Simulation summary

PBE+U predicts that Gd4NSe3Cl3 [P63mc, no. 186] has a largest spin moment on one atom of 6.870 μB. GGA-PBE gives rutile manganese difluoride [P42/mnm, no. 136] (using the FeF2 cell parameters) a largest spin moment on one atom of 4.417 μB. Measurements on unstrained MnF2 (rutile, P42/mnm) find an ordered moment of 5 μB (for Mn). PBE+U predicts that LiCo3Pt4O12 [Im-3, no. 204] has a largest spin moment on one atom of 2.430 μB. PBE+U gives Na7Mn5O12 [C2] a largest spin moment on one atom of 4.010 μB. r²SCAN gives RbFeBr4 [P4/mmm, no. 123] a largest spin moment on one atom of 3.753 μB. GGA-PBE gives Mn7Pd4Cu17 [P4mm, no. 99] a largest spin moment on one atom of 3.780 μB. mBJ predicts that wolframite-type nickel(II) tungstate (opposite spins on successive (001) layers) has a largest spin moment on one atom of 1.797 μB. When NiWO4 (P2/c) is measured, the ordered moment is 2.25 μB (single crystal, for Ni, single-crystal neutron diffraction). GGA-PBE gives Ba2Mn2Sb3Bi [Immm, no. 71] a largest spin moment on one atom of 3.792 μB. GGA-PBE predicts that NaCo5O3F5 [Cm, no. 8] (uniaxial strain ε = +3% along [010]) (remark: not the ground state) has a largest spin moment on one atom of 2.458 μB, an energy relative to the unstrained cell of 2.020 meV/atom and a uniaxial stress, positive in tension of 1.483 GPa. AM05 predicts that 2H-barium manganite [P63/mmc, no. 194] (opposite spins on successive (0001) layers) has a largest spin moment on one atom of 2.197 μB. Experiment gives BaMnO3 (P63/mmc) an ordered moment of 1.31 μB (for Mn, 1.7 K, neutron powder diffraction). PBE+U predicts that Ba3Mn2WO9 [P63/mmc] has a largest spin moment on one atom of 4.060 μB. PBE+U predicts that TlCoHfF7 [Cmcm, no. 63] has a largest spin moment on one atom of 2.810 μB. mBJ predicts that nickel orthotellurate (Ni3TeO6) [R3, no. 146] (FM spin arrangement) has a largest spin moment on one atom of 1.807 μB. As measured, Ni3TeO6 (R3) has an ordered moment of 1.93 μB (for Ni, taken as equal on the three Ni sites, at 1.5 K, by neutron diffraction, on a powder). HSE03 predicts that a two-dimensional structure of manganese(II) telluride (MnTe) (using the CuTe cell parameters) has a largest spin moment on one atom of 3.799 μB. r²SCAN gives perovskite RbFeF3 (remark: not the ground state) a largest spin moment on one atom of 3.666 μB. Measurements on it find an ordered moment of 4.3 μB (perovskite, for Fe, neutron diffraction). revPBE gives EuSi2 [I41/amd] a largest spin moment on one atom of 6.636 μB. PBE+U gives Cs4NiO3 [P-1, no. 2] a largest spin moment on one atom of 1.600 μB. r²SCAN predicts that Li4Co3NiO8 [R-3m, no. 166] has a largest spin moment on one atom of 1.120 μB. r²SCAN gives Mn5CdO8 [F222, no. 22] a largest spin moment on one atom of 4.450 μB. GGA-PBEsol gives silver chromium disulfide (AgCrS2) [C2/m, no. 12] (under biaxial strain of +2.4% in the (001) plane) a largest spin moment on one atom of 2.613 μB, an energy relative to the unstrained cell of 10.42 meV/atom and a mean in-plane stress, positive in tension of 3.925 GPa. Measurements on unstrained AgCrS2 (R3m) find an ordered moment of 2.66 μB (for Cr, 1.5 K, neutron powder diffraction). r2SCAN+rVV10 predicts that B2 platinum manganese (remark: not the ground state) has a largest spin moment on one atom of 4.102 μB. When MnPt (ordered) is measured, the ordered moment is 4.3 μB (for Mn, neutron diffraction). GGA-PBE predicts that CaNiHg [Pnma, no. 62] has a largest spin moment on one atom of 0.000 μB. PBE+U gives EuO [Fm-3m] (-1% uniaxial strain along [111]) a largest spin moment on one atom of 6.846 μB. In experiments on unstrained EuO (rock salt, Fm-3m), the ordered moment is 6.9 μB (for Eu). HSE03 gives HgMnTe2 [P-4m2, no. 115] (under biaxial strain of +1.5% in the (001) plane) a largest spin moment on one atom of 4.428 μB.